Computed values

Pu2Os3Si [#166], 189Os Mössbauer spectroscopy / r2SCAN / e²qQ for Os: -16.34 mm/s / EFG tensor eigenvalue V_zz for Os: -22.9 ×10²¹ V/m² / asymmetry parameter η of the Os EFG tensor: 0.70
MnCo5 [#65] / r2SCAN with spin–orbit coupling / Mn orbital moment for magnetization along the b axis: 0.019 Bohr magnetons / Mn orbital moment for magnetization along the c axis: 0.016 Bohr magnetons
MgCo3FeO8 [#12] / r2SCAN+U shifted to the HSE06 gap / computed E_onset − E_g: 0.07 eV / ideal solar cell efficiency for a 0.5 μm thick absorber with direct absorption only: 10.6 %
orthorhombic RbO(011)/hexagonal lead iodide (0001) [4H polytype] heterostructure / r2SCAN+rVV10 with HSE06 band edges (remark: this method missed its lab check) / E_c(RbO) - E_c(PbI2): 3.53 eV
monoclinic Cu2GeS3 / GW (G0W0@r2SCAN) / computed bandgap energy: 1.02 eV [experiment: band gap = 1.59 eV (exciton photoluminescence)]
YCo3Cu2 [#191] / r2SCAN with spin–orbit coupling / magnetocrystalline anisotropy energy per unit volume: -0.0084 MJ/m³ / anisotropy energy E_ani: -0.0015 meV per magnetic atom
K4Nb8SiO18(PO4)4 [P-4m2], Ba on K's site, site 1a at 0 0 0, in the growth that favours it most / r2SCAN with HSE06 band edges (remark: further charges may be stable; By its imaginary polar vibration the perfect crystal would distort at 0 K, and these numbers are for the undistorted form) / defect formation energy of the 0 charge state for E_F at the valence band edge: 0.56 eV
SrSn3Te4 [P4/mmm] / HSE06 with spin–orbit coupling / undoped thermopower S at 900 K with relaxation time inversely proportional to the DOS: 26 μV/K